Simulation summary

SrRuO3 (space group Imma) by r²SCAN → volume per atom 12.1 Å³/atom; vs measured: SrRuO3 (Pnma): volume = 12.08 Å³/atom (diffraction)
Cd4SSeTe2 (space group Pm) by MACE-MPA-0 (machine-learned potential) → volume per atom 32.4 Å³/atom
Si4C3Ge (space group Amm2) by PET-OMat-S (machine-learned potential) → volume per atom 12.8 Å³/atom
TiGe3O8 (space group C2/m), -1% biaxial strain in the (010) plane by PET-OMAD-S+D3(BJ) (machine-learned potential) → volume per atom 9.4 Å³/atom